{"formula": "CdSe", "sg": "F-43m, #216", "case": "using the CdS cell parameters", "xc": "PBEsol", "average nearest-neighbour interatomic distance [Å]": 2.526, "mean distance d_avg of the 4 nearest atoms from the Se site [Å]": 2.526}
{"formula": "AlGa3N4", "sg": "P-43m, #215", "case": "under uniaxial strain of +1% in the [111] direction, other dimensions fixed", "xc": "rSCAN", "strain energy [meV atom⁻¹]": 1.330, "tension-positive uniaxial stress [GPa]": 4.281}
{"formula": "SnCs2Br3I3", "sg": "R3m, #160", "case": "biaxially strained by +1% in the (11-20) plane", "xc": "r2SCAN", "(11-20) out-of-plane strain [%]": -0.563}
{"formula": "WHfS5", "sg": "I4mm, #107", "case": "pressurized to 2 GPa", "xc": "PBE", "a-axis length [Å]": 6.503, "c-axis lattice parameter [Å]": 11.14, "mass density [g/cc]": 3.686, "average nearest-neighbour interatomic distance [Å]": 2.273, "shortest center-to-vertex distance in the S coordination polyhedron [Å]": 2.193, "longest S bond length in the first coordination shell [Å]": 2.418}
{"formula": "CoZr2Sc3", "sg": "P63/mmc, #194", "xc": "PBE", "ΔHf [eV atom⁻¹]": 0.00}
{"formula": "CdZn3Te4", "sg": "R3m", "xc": "TPSS", "remark": "doubtful: it includes the strain energy of another functional's geometry", "ΔHf [eV atom⁻¹]": -0.39}
{"formula": "Co3RuSi8", "sg": "R-3m, #166", "xc": "LDA", "remark": "doubtful: it includes the strain energy of another functional's geometry", "ΔHf [eV atom⁻¹]": -0.52}
{"formula": "Cd8SSe7", "sg": "Pm", "case": "+4.5% shear strain between [100] and [001]", "xc": "Stillinger-Weber (force field)", "strain energy [meV atom⁻¹]": 5.184, "shear component of the stress tensor [GPa]": 1.343}
{"formula": "Ti3P2S3", "sg": "P-62m, #189", "xc": "PET-OMAD-S (machine-learned potential)", "lowest q = 0 optical phonon frequency ν_opt (minus sign if imaginary) [cm^-1]": -39.33}
{"formula": "ZnAg2SiSe4", "sg": "P-3m1, #164", "xc": "PBEsol+D3(BJ)", "DOS near EF (about ±0.2 eV) [states/eV per atom]": 0.414}
{"formula": "diamond (C)", "observed": "band gap 5.4 eV (diamond, 298 K)", "xc": "SCAN", "calculated bandgap energy [eV]": 4.56}
{"formula": "LaRbSi2O6", "sg": "P4/mmm, #123", "xc": "PBEsol", "mass density [g/cc]": 6.183, "average nearest-neighbour interatomic distance [Å]": 1.980, "a-axis length [Å]": 3.701, "c-axis lattice parameter [Å]": 7.381, "mean distance d_avg of the 6 nearest atoms from the Si site [Å]": 1.856}
{"formula": "Mo2S3Se", "sg": "P21/m", "case": "+2.4% biaxial strain in the (001) plane", "observed": "Mo2S3Se (alloy, P63/mmc): optical gap 1.79 eV (1 layer, photoluminescence)", "xc": "GW (G₀W₀@PBE)", "calculated bandgap energy [eV]": 0.98}
{"formula": "Ga2InN3", "sg": "C222, #21", "xc": "HSE06@PBE", "calculated bandgap energy [eV]": 1.81}
{"formula": "In2O", "sg": "Pn-3m, #224", "xc": "r2SCAN", "remark": "without LO-TO splitting", "highest phonon wavenumber at q = 0 (without LO–TO splitting) [cm^-1]": 324}
{"formula": "NbLaPb2O6", "sg": "Pmm2, #25", "xc": "PBEsol", "ΔHf [eV atom⁻¹]": -2.26}
{"formula": "ZrSi", "sg": "F-43m", "observed": "ZrSi (phase not stated): formation enthalpy -160 kJ/mol, or -0.81 eV/atom", "xc": "vdW-DF-cx", "ΔHf [eV atom⁻¹]": 0.48}
{"formula": "Mg2STe", "sg": "P4/mmm", "xc": "GLLB-SC", "CBM effective mass [mₑ]": 0.31}
{"formula": "BaCsSb4", "sg": "Pm, #6", "case": "biaxially strained by -0.5% in the (100) plane", "xc": "PBE", "longest Ba bond length in the first coordination shell [Å]": 4.295, "(100) out-of-plane strain [%]": 0.391}
{"formula": "Li2SbVO6", "sg": "R-3, #148", "xc": "PBEsol", "B0 [GPa]": 156}
{"formula": "H2Mg2SiO5", "sg": "Imm2", "case": "+1% biaxial strain in the (001) plane", "xc": "PBEsol", "calculated Eg (direct) [eV]": 4.593}
{"formula": "3C-SiC", "sg": "F-43m, #216", "case": "biaxially strained by +2% in the (111) plane", "xc": "GFN1-xTB (tight binding)", "strain energy [meV atom⁻¹]": 13.36, "mean biaxial stress (tension positive) [GPa]": 9.193}
{"formula": "Zr2HfC2N", "sg": "P3m1, #156", "xc": "LDA", "remark": "doubtful: it includes the strain energy of another functional's geometry", "ΔHf [eV atom⁻¹]": -1.41}
{"formula": "Sn2Ge5Se7", "sg": "C2/m", "xc": "PBEsol", "ΔHf [eV atom⁻¹]": -0.29}